Calculated properties

Calculations on AgBiAsI (Pm) (at 1.5 GPa) with rSCAN yield a calculated electronic band gap of 0.00 eV.
With RPBE, we obtain for cubic Rb3Bi (Fm-3m) (uniaxial [110] strain of -0.8%) a DOS near E_F (about ±0.2 eV) of 0.047 states/eV per atom, a strain energy E_s of 0.078 meV/atom and a uniaxial stress (+ tensile, − compressive) of -0.090 GPa.
Calculations on monoclinic CoPd3Ge2Si2 (Pm) (under an applied pressure of 3 GPa) with rSCAN yield a calculated electronic band gap of 0.00 eV.
With r²SCAN, we obtain for cubic Pr3GaC (Pm-3m) a ΔE_f of -0.44 eV/atom.
With revPBE, we obtain for monoclinic Ga6P4SbAs (Pm) an effective mass of electrons of 0.09 mₑ.
Calculations on diamond (C) ((001) in-plane biaxial strain of +1.2%) with LCBOP (force field) yield an atomic volume of 5.8 Å³ per atom. Experiment gives unstrained C (Fd-3m) a volume of 5.67 Å³/atom (293 K, diffraction).
With r²SCAN, we obtain for La3FeAl2O9 (Cmmm) (+3% biaxial strain in the (001) plane) a maximum local spin moment of 4.115 Bohr magnetons.
With r2SCAN+D3(BJ), we obtain for tetragonal LiCuBr2 (P-4m2) ((001) in-plane biaxial strain of +0.75%) an atomic volume of 22.3 Å³ per atom.